Simulation summary

1. PbPr2Se4 (space group I-42d, no. 122): hybrid DFT (HSE06) (remark: without LO-TO splitting) highest optical phonon frequency at Γ 174 cm⁻¹
2. BaFeF4 (space group Cmc2_1, no. 36): r2SCAN+rVV10 (remark: without LO-TO splitting) highest optical phonon frequency at Γ 499 cm⁻¹
3. AlTi2O5 (space group Cmcm, no. 63): r2SCAN+U (remark: without LO-TO splitting) highest optical phonon frequency at Γ 810 cm⁻¹
4. zircon-type yttrium orthovanadate: PBE0 (remark: without LO-TO splitting) highest optical phonon frequency at Γ 940 cm⁻¹; vs experiment: highest zone-centre phonon = 891 cm⁻¹ (powder, FT-Raman)
5. Sc2V3O8 (space group C2/m, no. 12): DFT (r2SCAN) (remark: without LO-TO splitting) highest optical phonon frequency at Γ 708 cm⁻¹
6. NdBiO2Cl2 (space group P4mm, no. 99): r2SCANh (remark: without LO-TO splitting) highest optical phonon frequency at Γ 491 cm⁻¹
7. Mg2TiO4 (space group P4122): r2SCANh (remark: without LO-TO splitting) highest optical phonon frequency at Γ 742 cm⁻¹; vs experiment: Mg2TiO4 (alloy, Fd-3m): highest zone-centre phonon = 728 cm⁻¹ (Raman spectroscopy)
8. TmCuSe2 (space group P3m1, no. 156): r2SCANh (remark: without LO-TO splitting) highest optical phonon frequency at Γ 215 cm⁻¹
9. ordered PbZr0.4Ti0.6O3 (space group Pmm2, no. 25): r2SCANh (remark: without LO-TO splitting) highest optical phonon frequency at Γ 753 cm⁻¹
10. BiNiO(AsO4) (space group P-1): r2SCAN+U (remark: without LO-TO splitting) highest optical phonon frequency at Γ 841 cm⁻¹
11. Sc3GaO6 (space group R-3): r2SCANh (remark: without LO-TO splitting) highest optical phonon frequency at Γ 705 cm⁻¹
12. CaNiSi2O6 (space group C2/c, no. 15): r2SCAN+U (remark: without LO-TO splitting) highest optical phonon frequency at Γ 1047 cm⁻¹
13. La3In5O12 (space group Pm, no. 6): r2SCANh (remark: without LO-TO splitting) highest optical phonon frequency at Γ 628 cm⁻¹
14. Ga4SnS8 (space group R3m, no. 160): HSEsol (remark: without LO-TO splitting) highest optical phonon frequency at Γ 378 cm⁻¹
15. TlCl2 (space group I41/a): HSEsol (remark: without LO-TO splitting) highest optical phonon frequency at Γ 294 cm⁻¹
16. indium diiodide (space group Pnna, no. 52): HSEsol (remark: without LO-TO splitting) highest optical phonon frequency at Γ 196 cm⁻¹